Simulation summary

We ran r2SCAN meta-GGA on Ta<sub>4</sub>NbC<sub>4</sub>H in No. 87 and found that its net magnetic moment μ is 0.00 μB per atom.

When Na<sub>5</sub>BrCl<sub>4</sub> in No. 139 is calculated with DD-RSH-CAM with spin-orbit coupling, the calculated DD-RSH-CAM direct–fundamental gap difference E<sub>g</sub>,dir − E<sub>g</sub> is 0.00 eV.

When Pb<sub>2</sub>MgTeO<sub>6</sub> in No. 225 is calculated with r2SCAN+rVV10, the effective hole mass m<sub>h</sub>* along the direction of largest mass is 0.85 m0, the energy separation between the highest and second-highest valence bands at the VBM k-point is 0.09 eV, the smallest vertical gap to the next band up among states near the conduction band edge is 3.61 eV and the closest approach in energy of the top valence band to the next lower band around the VBM is 0.01 eV.

We ran DD-RSH-CAM with spin-orbit coupling on rock-salt CaTe in Fm-3m and found that its calculated bandgap energy is 2.43 eV. Experimentally, it has an optical gap of 4.1 eV.

We ran PBEsol Born-Oppenheimer dynamics on an atom of mercury dislodged from its site in an AlAs lattice held at −2.5% strain and found that its threshold displacement energy is 6.34 eV.

We ran r2SCAN+rVV10 on thenardite-type cadmium orthosilicate and found that its calculated bandgap energy is 2.17 eV.

We ran DFT (PBEsol) on Ag<sub>2</sub>ZnBr<sub>4</sub> in No. 227 and found that its net magnetic moment μ is 0.00 μB per atom.

We ran r2SCAN+rVV10 on Ba2Zn in I4/mmm and found that its volume per atom is 42.4 Å³ per atom.